{"compound": "tetragonal Pt₃Cr", "space_group": "I4/mmm, No. 139", "system": "AFM stacking of FM (100) layers", "method": "GGA-PBEsol", "V/N [A^3/atom]": 14, "experimental value": "Pt3Cr (Pm-3m): volume = 14.52 Å³/atom (diffraction)"}
{"compound": "monoclinic C₁₀H₄F₃NO₂S", "space_group": "P2₁/c, No. 14", "system": "at a pressure of 8 GPa", "method": "PET-OMat-S+D3(BJ) (machine-learned potential)", "V/N [A^3/atom]": 9, "experimental value": "C10H4F3NO2S (P21/c) at ambient pressure: volume = 11.35 Å³/atom (120 K, diffraction)"}
{"compound": "triclinic Hf₁₂Te₃S", "space_group": "P1, No. 1", "method": "r²SCAN", "V/N [A^3/atom]": 21}
{"compound": "tetragonal Sn₂HgMgAs₄", "space_group": "I-4, No. 82", "method": "HSE", "V/N [A^3/atom]": 28}
{"compound": "trigonal Bi₂CF₂", "space_group": "P-3m1, No. 164", "method": "r²SCAN", "V/N [A^3/atom]": 17}
{"compound": "K3MnCl5", "space_group": "I4/mcm", "system": "spins ferromagnetic", "method": "GGA-PBEsol", "V/N [A^3/atom]": 27}
{"compound": "C10H8", "space_group": "P21/c", "system": "at 1.5 GPa", "method": "MACE-MPA-0+D3(BJ) (machine-learned potential)", "remark": "doubtful: it relaxed to a cell whose proportions differ from the given one's by over 8%", "V/N [A^3/atom]": 9, "experimental value": "C10H8 (P21/c) at ambient pressure: volume = 10.22 Å³/atom (173 K, diffraction)"}
{"compound": "cubic SnHf₅N₈", "space_group": "F-43m, No. 216", "method": "HSE", "V/N [A^3/atom]": 13}
{"compound": "tetragonal AuCs₅O₂Te", "space_group": "P4/mmm, No. 123", "system": "uniaxial strain ε = +0.75% along [001]", "method": "GGA-PBEsol", "V/N [A^3/atom]": 38}
{"compound": "PdAgCuS4", "space_group": "Imma", "method": "GGA-PBEsol", "V/N [A^3/atom]": 18}
{"compound": "rhombohedral Zn₃Mg₄O₇", "space_group": "R-3m, No. 166", "system": "under biaxial strain of -2% in the (0001) plane", "method": "rigid-ion Morse (force field)", "V/N [A^3/atom]": 9}
{"compound": "HfTi3Bi2P2", "space_group": "P3m1", "method": "LDA", "V/N [A^3/atom]": 18}
{"compound": "TiNbCo5Ni", "space_group": "Pmm2", "method": "LDA", "remark": "doubtful", "V/N [A^3/atom]": 11}
{"compound": "hexagonal MnGe", "space_group": "P6/mmm, No. 191", "system": "magnetic ordering: ferromagnetic", "method": "GGA-PBEsol", "V/N [A^3/atom]": 14}
{"compound": "orthorhombic AlNi", "space_group": "Pmmn, No. 59", "method": "GGA-PBEsol", "V/N [A^3/atom]": 12, "experimental value": "AlNi (Pm-3m): volume = 11.96 Å³/atom (diffraction)"}
{"compound": "rhombohedral Zn₂Be₂STe₃", "space_group": "R3m, No. 160", "method": "GGA-PBEsol", "V/N [A^3/atom]": 23}